Relaxed structures from a DFT study of Ni on Ba's site in BaTiO3 (R3m)

They can include metastable forms and reference structures, such as a clean host or a free molecule. Learned potentials proposed many of the starting structures, and made any amorphous part.

A periodic cell (Ba25NiO78Ti26, atomic moments summing to 1.9 μB), relaxed in r2SCAN with forces of up to 0.14 eV/Å left:
130
Lattice="-2.8399 11.4772 -4.6628 -8.5196 -1.6396 -9.3255 -5.6797 6.5584 9.3255" pbc="T T T"
O -9.917 4.122 -11.561
O -9.957 9.019 -11.51
Ti -11.371 9.834 -10.659
Ba -8.531 8.193 -9.297
O -8.533 3.269 -9.247
O -9.966 5.748 -9.227
O -11.372 8.159 -9.222
O -12.809 10.665 -9.234
O -9.903 10.682 -9.223
O -7.112 10.658 -9.228
O -14.199 13.074 -9.231
Ti -8.533 1.542 -8.272
Ti -11.362 6.559 -8.241
Ti -8.501 11.471 -8.244
Ba -8.523 4.898 -6.991
Ba -11.348 9.826 -7.006
Ba -5.644 9.841 -6.962
O -8.527 0.007 -6.9
O -9.979 2.467 -6.898
O -7.069 2.48 -6.89
O -11.364 4.888 -6.885
O -5.673 4.899 -6.892
O -12.805 7.389 -6.888
O -9.906 7.388 -6.885
O -7.111 7.384 -6.888
O -8.508 9.807 -6.896
O -12.744 12.297 -6.892
O -9.953 12.303 -6.889
Ti -11.352 3.263 -5.921
Ti -5.687 3.262 -5.917
Ti -8.491 8.204 -5.899
Ti -11.322 13.093 -5.906
Ba -8.505 1.627 -4.67
Ba -11.345 6.555 -4.659
Ba -8.498 11.467 -4.66
O -5.668 1.616 -4.566
O -9.9 4.107 -4.565
O -7.111 4.107 -4.556
O -4.222 4.118 -4.564
O -8.515 6.528 -4.554
Ba -5.682 6.553 -4.648
O -12.759 9.031 -4.563
O -9.965 9.034 -4.561
O -7.076 9.033 -4.562
O -4.313 8.989 -4.558
Ba -14.192 11.453 -4.649
O -11.362 11.454 -4.561
O -5.707 11.467 -4.593
O -9.939 13.937 -4.555
O -12.849 13.957 -4.552
O -15.673 14.007 -4.522
Ti -8.491 4.915 -3.579
Ti -11.354 9.834 -3.585
Ti -5.608 9.874 -3.611
Ti -2.839 4.854 -3.54
Ti -14.193 14.678 -3.475
Ba -11.26 3.216 -2.387
Ba -5.666 13.102 -2.352
Ba -5.656 3.261 -2.315
O -2.834 3.278 -2.25
Ba -14.199 8.163 -2.309
Ba -8.498 8.207 -2.337
Ba -2.858 8.202 -2.317
O -14.216 13.111 -2.253
Ba -11.356 13.101 -2.312
O -12.79 15.597 -2.268
O -4.227 0.836 -2.234
O -8.509 3.241 -2.224
O -9.996 5.743 -2.22
O -7.09 5.742 -2.228
O -4.288 5.747 -2.232
O -11.372 8.159 -2.238
O -5.688 8.158 -2.215
O -12.816 10.675 -2.231
O -9.929 10.665 -2.227
O -7.139 10.686 -2.221
O -4.272 10.653 -2.225
O -8.531 13.096 -2.219
O -12.835 5.744 -2.147
Ti -2.769 1.576 -1.232
Ti -11.343 6.587 -1.218
Ti -5.678 6.555 -1.246
Ti -14.215 11.408 -1.206
Ti -8.517 11.477 -1.25
Ni -13.318 4.421 -0.647
O -11.537 4.864 0.047
Ba -8.523 4.902 0.007
Ba -2.85 4.907 0.01
Ba -11.369 9.841 0.014
Ba -5.684 9.829 0.004
Ba -8.511 14.746 0.02
O -4.305 2.479 0.114
O -1.427 2.502 0.069
O -5.703 4.887 0.106
O -9.944 7.348 0.1
O -12.79 7.44 0.096
O -7.144 7.381 0.109
O -4.247 7.38 0.112
O -8.537 9.787 0.104
O -12.762 12.314 0.097
O -9.97 12.313 0.115
O -7.087 12.302 0.114
O -11.377 14.728 0.094
Ti -5.674 3.268 1.087
Ti -8.521 8.191 1.098
Ti -11.373 13.109 1.085
Ti -5.662 13.088 1.072
Ba -11.392 6.535 2.324
Ba -5.678 6.549 2.341
Ba -8.522 11.461 2.341
O -7.147 4.107 2.446
O -4.255 4.111 2.442
O -8.525 6.521 2.446
O -9.963 9.018 2.426
O -7.081 9.02 2.434
O -5.682 11.447 2.433
O -9.89 13.997 2.424
O -7.123 13.974 2.457
O -8.442 16.487 2.59
Ti -8.522 4.913 3.433
Ti -5.674 9.831 3.418
Ti -8.516 14.681 3.497
Ba -8.521 8.184 4.675
O -7.058 5.723 4.788
O -4.277 5.75 4.8
O -5.666 8.168 4.768
O -7.12 10.671 4.764
O -8.51 13.114 4.751
Ti -5.671 6.568 5.763
O -7.146 7.405 7.044

A periodic cell (Ba25NiO78Ti26, charge +2, atomic moments summing to 1.8 μB), relaxed in r2SCAN:
130
Lattice="-2.8399 11.4772 -4.6628 -8.5196 -1.6396 -9.3255 -5.6797 6.5584 9.3255" pbc="T T T"
O -9.921 4.138 -11.58
O -9.954 9.035 -11.506
Ti -11.373 9.824 -10.666
O -8.538 3.317 -9.285
Ba -8.534 8.202 -9.284
O -12.812 10.668 -9.254
O -14.189 13.073 -9.26
O -9.972 5.768 -9.244
O -11.379 8.171 -9.234
O -9.908 10.698 -9.233
O -7.121 10.67 -9.234
Ti -11.352 6.57 -8.254
Ti -8.514 11.475 -8.259
Ti -8.536 1.491 -8.248
Ba -8.526 4.912 -6.999
Ba -11.344 9.835 -7.017
Ba -5.689 9.837 -6.971
O -8.527 0.025 -6.923
O -9.977 2.478 -6.923
O -7.073 2.5 -6.897
O -11.375 4.89 -6.888
O -5.677 4.916 -6.91
O -9.922 7.393 -6.891
O -7.127 7.394 -6.895
O -8.517 9.814 -6.901
O -12.738 12.289 -6.905
O -9.95 12.308 -6.893
Ti -11.335 3.265 -5.94
Ti -5.688 3.283 -5.93
Ti -8.498 8.209 -5.902
Ti -11.304 13.097 -5.914
Ba -8.491 1.635 -4.678
Ba -11.334 6.553 -4.666
Ba -5.689 6.554 -4.652
Ba -14.19 11.469 -4.651
Ba -8.507 11.472 -4.659
O -5.668 1.628 -4.572
O -9.893 4.112 -4.589
O -7.109 4.125 -4.572
O -4.216 4.153 -4.576
O -8.523 6.535 -4.55
O -12.782 9.038 -4.585
O -9.985 9.04 -4.562
O -7.087 9.047 -4.568
O -4.339 8.984 -4.577
O -11.374 11.466 -4.567
O -5.705 11.479 -4.614
O -9.95 13.941 -4.561
O -12.903 14.017 -4.59
O -15.761 14.232 -4.622
Ti -8.471 4.921 -3.586
Ti -11.355 9.854 -3.591
Ti -5.611 9.867 -3.615
Ti -2.831 4.802 -3.498
Ti -14.115 14.698 -3.357
Ba -11.168 3.169 -2.458
Ba -5.678 13.103 -2.36
Ba -5.66 3.271 -2.324
O -2.836 3.322 -2.28
O -11.404 8.147 -2.261
Ba -14.202 8.168 -2.303
Ba -8.485 8.224 -2.336
Ba -2.861 8.209 -2.318
Ba -11.347 13.101 -2.315
O -14.252 13.164 -2.329
O -12.82 15.616 -2.306
O -4.228 0.858 -2.23
O -8.494 3.244 -2.237
O -10.042 5.725 -2.205
O -7.101 5.753 -2.238
O -4.292 5.77 -2.245
O -5.691 8.171 -2.225
O -12.821 10.69 -2.245
O -9.938 10.664 -2.235
O -7.139 10.693 -2.228
O -4.267 10.659 -2.242
O -8.537 13.097 -2.225
O -12.914 5.637 -2.032
Ti -5.67 6.568 -1.256
Ti -8.518 11.483 -1.257
Ti -2.781 1.534 -1.214
Ti -11.253 6.672 -1.152
Ti -14.215 11.342 -1.166
Ni -13.151 4.329 -0.809
O -11.678 4.931 0.043
Ba -8.491 4.913 0.006
Ba -2.857 4.915 0.006
Ba -5.677 9.838 -0.008
Ba -11.359 9.865 0.019
Ba -8.506 14.736 0.006
O -4.306 2.49 0.104
O -1.422 2.517 0.051
O -5.705 4.89 0.102
O -9.975 7.33 0.08
O -7.153 7.389 0.11
O -4.251 7.392 0.095
O -12.791 7.486 0.086
O -8.54 9.787 0.105
O -12.771 12.335 0.071
O -9.978 12.324 0.098
O -7.089 12.308 0.111
O -11.389 14.744 0.073
Ti -5.669 3.275 1.081
Ti -8.45 8.244 1.146
Ti -11.381 13.12 1.066
Ti -5.653 13.094 1.054
Ba -11.384 6.574 2.349
Ba -5.66 6.558 2.324
Ba -8.526 11.475 2.342
O -7.161 4.117 2.441
O -4.26 4.118 2.437
O -8.53 6.52 2.443
O -9.969 9.032 2.415
O -7.108 9.013 2.414
O -4.305 9.041 2.436
O -5.695 11.456 2.423
O -9.912 14.015 2.393
O -7.134 14.049 2.448
O -8.508 16.588 2.649
Ti -5.647 9.875 3.427
Ti -8.478 4.942 3.455
Ti -8.565 14.621 3.513
Ba -8.544 8.207 4.668
O -7.122 10.687 4.749
O -8.49 13.199 4.722
O -7.09 5.714 4.764
O -4.304 5.751 4.843
O -5.661 8.171 4.784
Ti -5.714 6.583 5.728
O -7.176 7.427 7.006

A periodic cell (Ba25NiO78Ti26, charge -2), relaxed in r2SCAN:
130
Lattice="-2.8399 11.4772 -4.6628 -8.5196 -1.6396 -9.3255 -5.6797 6.5584 9.3255" pbc="T T T"
O -9.948 9.023 -11.555
O -9.927 4.134 -11.55
Ti -11.377 9.841 -10.655
Ba -8.523 8.215 -9.32
O -8.52 3.244 -9.221
O -9.965 5.758 -9.224
O -11.365 8.171 -9.235
O -12.823 10.667 -9.232
O -9.912 10.683 -9.231
O -7.127 10.679 -9.226
O -14.209 13.085 -9.226
Ti -8.574 1.583 -8.234
Ti -11.366 6.573 -8.241
Ti -8.52 11.484 -8.231
Ba -8.53 4.903 -6.984
Ba -11.362 9.846 -7.006
Ba -5.655 9.867 -6.979
O -8.547 0.004 -6.873
O -9.969 2.472 -6.877
O -7.068 2.456 -6.902
O -11.363 4.896 -6.904
O -5.694 4.893 -6.892
O -12.805 7.398 -6.894
O -9.913 7.403 -6.897
O -7.122 7.401 -6.894
O -8.521 9.819 -6.895
O -12.753 12.302 -6.895
O -9.962 12.312 -6.885
Ti -11.388 3.288 -5.896
Ti -5.702 3.277 -5.897
Ti -8.502 8.207 -5.899
Ti -11.371 13.126 -5.886
Ba -11.351 6.569 -4.666
Ba -5.689 6.564 -4.657
Ba -14.21 11.495 -4.661
Ba -8.523 11.479 -4.658
Ba -8.528 1.643 -4.649
O -5.681 1.622 -4.559
O -9.925 4.119 -4.565
O -7.129 4.106 -4.564
O -4.25 4.118 -4.56
O -8.515 6.541 -4.571
O -9.969 9.037 -4.558
O -7.081 9.039 -4.565
O -4.301 9.004 -4.592
O -12.758 9.052 -4.574
O -11.362 11.456 -4.558
O -5.734 11.467 -4.565
O -15.594 13.918 -4.588
O -12.816 13.948 -4.568
O -9.937 13.956 -4.558
Ti -8.55 4.937 -3.551
Ti -2.867 4.932 -3.567
Ti -11.36 9.843 -3.566
Ti -5.612 9.882 -3.614
Ti -14.28 14.804 -3.607
O -12.61 5.613 -2.404
Ba -2.847 8.226 -2.354
Ba -14.231 8.34 -2.379
Ba -11.353 3.256 -2.325
Ba -5.675 3.272 -2.319
Ba -8.522 8.202 -2.325
Ba -11.388 13.14 -2.327
Ba -5.684 13.109 -2.33
O -4.215 0.828 -2.239
O -8.519 3.247 -2.23
O -2.839 3.254 -2.24
O -9.894 5.746 -2.246
O -7.062 5.749 -2.233
O -4.281 5.751 -2.227
O -11.406 8.163 -2.235
O -5.68 8.165 -2.224
O -12.809 10.693 -2.229
O -9.938 10.665 -2.226
O -7.149 10.683 -2.216
O -4.278 10.652 -2.218
O -14.216 13.096 -2.22
O -8.543 13.092 -2.229
O -12.754 15.615 -2.221
Ti -2.803 1.634 -1.197
Ti -11.383 6.534 -1.216
Ti -5.686 6.569 -1.242
Ti -14.211 11.508 -1.222
Ti -8.531 11.476 -1.241
Ni -13.856 5.88 -1.046
Ba -8.525 4.917 0.015
Ba -2.85 4.932 0.011
Ba -11.39 9.837 0.01
Ba -5.694 9.842 0.007
Ba -8.531 14.765 0.005
O -4.32 2.468 0.096
O -1.522 2.563 0.127
O -11.316 4.897 0.073
O -5.689 4.898 0.108
O -12.884 7.316 0.074
O -9.938 7.404 0.104
O -7.138 7.397 0.101
O -4.245 7.403 0.107
O -8.538 9.82 0.11
O -12.772 12.323 0.109
O -9.984 12.309 0.104
O -7.099 12.313 0.105
O -11.368 14.737 0.103
Ti -5.685 3.285 1.094
Ti -8.543 8.2 1.099
Ti -11.354 13.132 1.101
Ti -5.694 13.113 1.091
Ba -11.39 6.548 2.324
O -7.129 4.122 2.435
O -4.241 4.094 2.408
O -8.531 6.555 2.427
Ba -5.69 6.56 2.359
O -9.964 9.034 2.439
O -7.078 9.036 2.435
Ba -8.533 11.499 2.352
O -5.686 11.454 2.428
O -7.127 13.949 2.433
O -9.929 13.953 2.425
O -8.516 16.345 2.364
Ti -8.519 4.942 3.435
Ti -5.689 9.836 3.427
Ti -8.521 14.833 3.425
O -4.29 5.714 4.689
Ba -8.518 8.205 4.687
O -7.135 10.685 4.749
O -7.1 5.768 4.759
O -5.677 8.2 4.78
O -8.535 13.086 4.777
Ti -5.645 6.565 5.801
O -7.063 7.4 7.173

A periodic cell (Ba25NiO78Ti26, charge -1, atomic moments summing to 1 μB), relaxed in r2SCAN:
130
Lattice="-2.8399 11.4772 -4.6628 -8.5196 -1.6396 -9.3255 -5.6797 6.5584 9.3255" pbc="T T T"
O -9.922 4.134 -11.556
O -9.935 9.017 -11.555
Ti -11.365 9.838 -10.664
Ba -8.517 8.211 -9.318
O -8.519 3.208 -9.223
O -9.953 5.749 -9.224
O -11.357 8.164 -9.237
O -12.819 10.676 -9.229
O -9.901 10.676 -9.228
O -7.113 10.682 -9.222
O -14.202 13.104 -9.23
Ti -8.521 1.616 -8.205
Ti -11.355 6.57 -8.247
Ti -8.523 11.478 -8.242
Ba -8.519 4.919 -6.991
Ba -11.358 9.846 -7.011
Ba -5.655 9.857 -6.977
O -8.519 0.004 -6.856
O -9.957 2.462 -6.903
O -7.077 2.463 -6.901
O -11.352 4.89 -6.894
O -5.687 4.889 -6.893
O -12.802 7.394 -6.903
O -9.914 7.401 -6.891
O -7.124 7.397 -6.897
O -8.517 9.821 -6.897
O -12.755 12.319 -6.899
O -9.963 12.322 -6.891
Ti -11.359 3.28 -5.904
Ti -5.677 3.277 -5.904
Ti -8.5 8.212 -5.901
Ti -11.377 13.134 -5.897
Ba -11.355 6.571 -4.658
Ba -5.684 6.57 -4.663
Ba -14.206 11.503 -4.674
Ba -8.517 11.48 -4.661
Ba -8.52 1.635 -4.642
O -5.677 1.622 -4.563
O -9.914 4.114 -4.567
O -7.127 4.11 -4.563
O -4.247 4.112 -4.561
O -8.521 6.533 -4.564
O -9.959 9.042 -4.561
O -7.077 9.03 -4.568
O -4.296 8.998 -4.597
O -12.741 9.053 -4.587
O -11.355 11.463 -4.566
O -5.739 11.454 -4.574
O -15.588 13.92 -4.595
O -12.805 13.953 -4.568
O -9.914 13.96 -4.561
Ti -8.521 4.92 -3.574
Ti -2.856 4.943 -3.579
Ti -11.344 9.859 -3.581
Ti -5.608 9.88 -3.622
Ti -14.281 14.81 -3.62
Ba -2.845 8.228 -2.359
Ba -14.2 8.351 -2.428
Ba -11.381 3.297 -2.315
Ba -5.672 3.274 -2.32
Ba -8.509 8.206 -2.334
Ba -11.376 13.139 -2.332
Ba -5.667 13.099 -2.334
O -4.211 0.838 -2.235
O -2.814 3.239 -2.221
O -8.522 3.264 -2.231
O -12.796 5.725 -2.193
O -4.28 5.741 -2.231
O -9.978 5.758 -2.241
O -7.078 5.751 -2.23
O -11.382 8.166 -2.23
O -5.672 8.158 -2.226
O -12.802 10.695 -2.235
O -9.928 10.672 -2.236
O -7.14 10.68 -2.221
O -4.269 10.655 -2.226
O -14.209 13.096 -2.225
O -8.527 13.098 -2.236
O -12.745 15.611 -2.221
Ti -2.825 1.625 -1.219
Ti -11.37 6.55 -1.221
Ti -5.676 6.566 -1.248
Ti -14.202 11.522 -1.242
Ti -8.517 11.481 -1.249
Ni -14.188 6.141 -0.737
Ba -8.518 4.919 0.008
Ba -2.831 4.919 0.001
Ba -11.371 9.847 -0.001
Ba -5.681 9.844 -0.003
Ba -8.52 14.76 0.004
O -1.406 2.418 0.12
O -4.277 2.477 0.101
O -11.302 4.902 0.083
O -5.673 4.894 0.107
O -12.783 7.34 0.118
O -9.918 7.401 0.095
O -7.123 7.398 0.1
O -4.23 7.388 0.1
O -8.528 9.819 0.103
O -12.764 12.318 0.103
O -9.974 12.315 0.099
O -7.089 12.319 0.097
O -11.359 14.741 0.099
Ti -5.678 3.283 1.09
Ti -8.522 8.201 1.086
Ti -11.346 13.135 1.094
Ti -5.689 13.125 1.083
Ba -11.371 6.544 2.329
Ba -5.676 6.562 2.342
Ba -8.524 11.505 2.342
O -7.118 4.124 2.434
O -4.231 4.115 2.433
O -8.518 6.551 2.429
O -9.963 9.035 2.432
O -7.075 9.037 2.427
O -5.68 11.456 2.421
O -9.927 13.952 2.421
O -7.124 13.954 2.427
O -8.519 16.345 2.356
Ti -8.527 4.93 3.417
Ti -5.681 9.843 3.406
Ti -8.522 14.843 3.413
Ba -8.515 8.211 4.675
O -7.134 10.686 4.742
O -7.074 5.778 4.764
O -4.274 5.771 4.757
O -5.674 8.192 4.771
O -8.532 13.083 4.773
Ti -5.677 6.559 5.768
O -7.072 7.363 7.139

A periodic cell (Ba25NiO78Ti26, charge +1, atomic moments summing to 1 μB), relaxed in r2SCAN:
130
Lattice="-2.8399 11.4772 -4.6628 -8.5196 -1.6396 -9.3255 -5.6797 6.5584 9.3255" pbc="T T T"
O -9.945 4.097 -11.533
O -9.942 9.006 -11.531
Ti -11.369 9.836 -10.648
Ba -8.557 8.167 -9.316
O -8.521 3.235 -9.195
O -9.984 5.729 -9.183
O -11.365 8.146 -9.18
O -12.829 10.686 -9.189
O -9.938 10.671 -9.212
O -7.16 10.656 -9.223
O -14.231 13.092 -9.193
Ti -8.535 1.539 -8.257
Ti -11.381 6.55 -8.217
Ti -8.593 11.464 -8.228
Ba -5.875 9.727 -7.07
Ba -8.539 4.87 -6.964
Ba -11.381 9.835 -6.968
O -8.532 0.003 -6.868
O -7.067 2.464 -6.862
O -5.677 4.895 -6.872
O -9.949 7.363 -6.86
O -7.161 7.354 -6.874
O -8.563 9.782 -6.87
O -12.786 12.307 -6.865
O -9.972 12.3 -6.872
O -9.998 2.467 -6.843
O -11.399 4.872 -6.842
Ti -11.376 3.245 -5.88
Ti -5.716 3.256 -5.881
Ti -8.593 8.148 -5.872
Ti -11.417 13.104 -5.865
Ni -3.927 10.868 -5.402
Ba -8.54 1.64 -4.63
Ba -11.389 6.537 -4.62
Ba -5.733 6.516 -4.622
O -5.453 11.431 -4.599
Ba -14.192 11.472 -4.608
Ba -8.569 11.452 -4.634
O -5.693 1.611 -4.528
O -9.945 4.105 -4.527
O -7.138 4.11 -4.536
O -4.238 4.126 -4.511
O -8.538 6.533 -4.537
O -12.776 9.014 -4.533
O -9.966 9.008 -4.539
O -7.031 9.049 -4.534
O -4.173 9.217 -4.519
O -11.364 11.435 -4.537
O -15.561 13.883 -4.537
O -12.796 13.941 -4.542
O -9.895 13.949 -4.528
Ti -14.29 14.785 -3.587
Ti -8.586 4.904 -3.53
Ti -2.852 4.88 -3.517
Ti -11.394 9.786 -3.533
Ti -5.769 9.747 -3.37
Ba -11.407 3.282 -2.268
Ba -5.731 3.262 -2.303
O -12.725 5.767 -2.273
Ba -14.208 8.167 -2.261
Ba -8.574 8.161 -2.275
O -5.658 8.199 -2.265
Ba -2.834 8.221 -2.284
O -7.08 10.677 -2.274
Ba -11.404 13.107 -2.315
Ba -5.661 13.1 -2.301
O -4.196 0.814 -2.181
O -8.535 3.243 -2.204
O -2.833 3.23 -2.231
O -9.95 5.735 -2.22
O -4.293 5.749 -2.187
O -7.064 5.763 -2.191
O -11.361 8.179 -2.219
O -12.81 10.648 -2.21
O -9.896 10.672 -2.203
O -14.212 13.053 -2.18
O -8.521 13.084 -2.207
O -12.751 15.592 -2.207
O -4.273 10.66 -2.133
Ti -11.457 6.495 -1.2
Ti -5.685 6.486 -1.164
Ti -14.22 11.438 -1.215
Ti -8.573 11.492 -1.181
Ti -2.923 1.698 -1.149
Ba -8.553 4.908 0.027
Ba -11.377 9.804 0.029
Ba -8.555 14.742 0.049
O -4.253 2.41 0.114
O -1.446 2.535 0.128
O -11.334 4.894 0.087
O -5.672 4.885 0.112
Ba -2.835 4.923 0.061
O -12.783 7.396 0.085
O -9.896 7.396 0.143
O -7.11 7.39 0.121
O -4.263 7.384 0.126
O -8.504 9.811 0.108
Ba -5.689 9.833 0.066
O -12.758 12.28 0.128
O -9.954 12.286 0.114
O -7.095 12.304 0.123
O -11.381 14.685 0.111
Ti -8.531 8.189 1.113
Ti -11.405 13.068 1.118
Ti -5.682 13.107 1.094
Ti -5.727 3.274 1.167
Ba -11.391 6.539 2.328
O -7.109 4.095 2.441
Ba -5.696 6.555 2.381
Ba -8.541 11.45 2.363
O -4.266 4.087 2.455
O -8.513 6.517 2.462
O -9.963 9.027 2.468
O -7.092 9.033 2.478
O -4.316 9.029 2.476
O -5.711 11.46 2.471
O -9.939 13.992 2.491
O -7.189 14.009 2.458
O -8.63 16.537 2.682
Ti -8.561 4.91 3.434
Ti -5.702 9.841 3.445
Ti -8.537 14.643 3.55
Ba -8.566 8.177 4.688
O -4.353 5.715 4.846
O -5.749 8.173 4.827
O -7.154 10.695 4.8
O -8.571 13.144 4.789
O -7.116 5.739 4.85
Ti -5.71 6.574 5.787
O -7.016 7.322 7.314

A periodic cell (Ba25NiO78Ti26, atomic moments summing to 1.9 μB), relaxed in r2SCAN:
130
Lattice="-2.8399 11.4772 -4.6628 -8.5196 -1.6396 -9.3255 -5.6797 6.5584 9.3255" pbc="T T T"
O -9.948 4.118 -11.542
O -9.937 9.01 -11.535
Ti -11.365 9.832 -10.646
Ba -8.542 8.195 -9.296
O -8.561 3.184 -9.216
O -9.981 5.739 -9.201
O -11.37 8.164 -9.218
O -12.842 10.688 -9.216
O -9.928 10.671 -9.223
O -7.124 10.667 -9.229
O -14.229 13.108 -9.22
Ti -8.481 1.546 -8.265
Ti -11.388 6.569 -8.224
Ti -8.595 11.498 -8.212
Ba -8.55 4.896 -6.989
Ba -11.391 9.85 -6.992
Ba -5.737 9.838 -6.994
O -8.519 -0.006 -6.863
O -10.02 2.441 -6.915
O -7.094 2.478 -6.87
O -11.397 4.887 -6.867
O -5.699 4.901 -6.876
O -9.949 7.392 -6.872
O -7.159 7.39 -6.88
O -8.555 9.812 -6.883
O -12.794 12.324 -6.886
O -9.988 12.31 -6.906
Ti -11.372 3.252 -5.905
Ti -5.709 3.283 -5.903
Ti -8.554 8.202 -5.893
Ti -11.44 13.147 -5.877
O -5.422 11.406 -4.665
Ba -8.55 1.645 -4.647
O -9.944 4.109 -4.563
Ba -11.387 6.568 -4.649
Ba -5.725 6.555 -4.646
O -12.778 9.042 -4.568
O -7.066 9.079 -4.557
O -11.375 11.449 -4.555
Ba -14.234 11.497 -4.649
Ba -8.561 11.48 -4.644
O -12.801 13.941 -4.563
O -9.908 13.948 -4.558
O -5.696 1.617 -4.547
O -7.157 4.116 -4.544
O -4.264 4.117 -4.546
O -8.553 6.541 -4.543
O -4.306 8.912 -4.496
O -9.981 9.032 -4.547
O -15.6 13.921 -4.538
Ti -8.57 4.923 -3.564
Ti -2.876 4.942 -3.567
Ti -11.395 9.846 -3.568
Ti -5.608 9.838 -3.595
Ti -14.304 14.81 -3.579
Ba -11.439 3.311 -2.279
Ba -5.739 3.301 -2.307
Ba -14.236 8.226 -2.332
Ba -8.55 8.208 -2.319
Ba -2.852 8.208 -2.307
O -7.131 10.719 -2.255
Ba -11.402 13.126 -2.316
Ba -5.662 13.096 -2.35
O -4.278 0.835 -2.209
O -8.557 3.262 -2.217
O -2.874 3.274 -2.206
O -10.065 5.737 -2.238
O -7.12 5.764 -2.205
O -4.314 5.76 -2.226
O -11.421 8.14 -2.224
O -5.711 8.178 -2.206
O -12.822 10.668 -2.228
O -9.934 10.677 -2.222
O -4.262 10.652 -2.198
O -14.219 13.073 -2.201
O -8.54 13.103 -2.223
O -12.761 15.595 -2.212
O -12.987 5.758 -1.995
Ti -8.521 11.487 -1.251
Ti -2.964 1.7 -1.209
Ti -11.437 6.558 -1.183
Ti -5.711 6.581 -1.233
Ti -14.227 11.484 -1.231
O -1.227 2.237 -0.003
Ba -8.562 4.933 0.023
Ba -2.864 4.933 0.027
Ba -5.699 9.849 0.014
Ba -11.375 9.855 0.007
Ba -8.55 14.754 0.024
O -4.205 2.419 0.102
O -11.337 4.899 0.121
O -5.681 4.87 0.112
O -9.921 7.395 0.102
O -7.132 7.39 0.123
O -4.255 7.386 0.115
O -8.525 9.819 0.098
O -12.781 12.298 0.119
O -9.991 12.324 0.123
O -7.108 12.327 0.107
O -11.386 14.727 0.098
O -12.704 7.445 0.158
Ti -8.546 8.215 1.092
Ti -11.387 13.124 1.097
Ti -5.701 13.131 1.08
Ti -5.773 3.321 1.164
Ba -5.703 6.569 2.348
O -7.117 4.095 2.406
O -8.532 6.531 2.449
Ba -11.378 6.557 2.356
O -9.978 9.039 2.429
O -7.104 9.045 2.445
O -4.312 9.05 2.427
Ba -8.546 11.514 2.351
O -5.722 11.479 2.443
O -9.943 14.011 2.445
O -7.194 14.046 2.438
O -4.274 4.111 2.45
O -8.655 16.564 2.676
Ti -5.714 9.859 3.421
Ti -8.599 4.947 3.458
Ti -8.573 14.817 3.487
Ba -8.561 8.216 4.677
O -7.086 5.728 4.757
O -4.318 5.758 4.845
O -5.683 8.18 4.756
O -7.15 10.674 4.774
O -8.539 13.095 4.768
Ti -5.745 6.584 5.739
O -7.193 7.42 6.978
Ni -6.195 6.843 8.525
